Compound & Symmetry & Case & Functional & net magnetization [μB/atom] & experiment \\
\hline
InNiAuMn & F-43m, no. 216 & - & revPBE & 1.01 & - \\
Fe3Co2Ni & P4/mmm & - & DFT-r2SCAN & 2.24 & - \\
MnRb2Se2 & Ibam, no. 72 & at the lattice parameters of Rb2MnS2 & DFT-PBEsol & 1.00 & - \\
CuCoNb & Imma, no. 74 & +2.4% strain along the [001] axis, no transverse cell relaxation & DFT-r2SCAN & 0.77 & - \\
CoNi3 & R-3m & -0.5% uniaxial strain along [0001] & DFT-PBEsol & 0.88 & unstrained CoNi3 (alloy, Fm-3m): saturation moment per atom = 0.9625 μB (magnetic induction) \\
FeCoB2 & I-4m2 & - & AM05 & 0.41 & - \\
NaAsVO4 & R-3, no. 148 & - & PBE+U & 0.00 & - \\
OsFeLi4O6 & C2, no. 5 & - & PBE+U & 0.17 & - \\